Computed values

CuIr$_{2}$Mo (I4/mmm) / r2SCAN / formation energy -0.15 eV/atom
tungsten mononitride (WN) (P6$_{3}$mc) / OFR2 / volume 10.1 Å³/atom [experimental value: WN (P-6m2): volume 10.23 Å³/atom (diffraction)]
strontium indium oxide (SrIn$_{2}$O$_{4}$) (Pnma), biaxially strained by -3% in the (010) plane / r2SCAN / lattice constant a 9.554 Å / lattice constant b 3.348 Å / lattice constant c 11.19 Å / density 7.073 g/cm³ / mean distance to the nearest neighbour 2.185 Å / shortest distance from In to its first shell of neighbours 2.098 Å [experimental value: SrIn2O4 (Pnma): a = 9.809, b = 3.265, c = 11.449 Å (diffraction, on the paper's own axes)]
Mo$_{2}$W (P$\bar{1}$), +3% biaxial strain parallel to (010), zero out-of-plane strain / r2SCAN / lowest optical phonon at the zone centre (negative if imaginary) 109.4 cm⁻¹
K2NiF4-type rubidium tetrafluorozincate / HSE06 / lattice constant a 4.172 Å / lattice constant c 13.78 Å / density 4.325 g/cm³ / mean distance to the nearest neighbour 2.278 Å [experimental value: a = 4.104, c = 13.28 Å (K2NiF4 type)]
Mg2ZnCd2S2Te3 (Cm) / r2SCAN / hole mass (harmonic mean over directions) 0.531 m_e / highest zone-centre vibration of the computed cell 340.1 cm⁻¹ / energy of mixing from Mg2Cd3S2Te3 and Mg2Zn3S2Te3 in the Imm2 structure 7.335 meV/atom
SrCaNBr (R-3m), on the lattice of SrCaNI / HSE06 / computed smallest direct gap 2.873 eV
trifluorophosphine sulfide (PSF$_{3}$) (Pmn2$_{1}$), pressure: 1.5 GPa / PBEsol+D3 / computed smallest direct gap 4.174 eV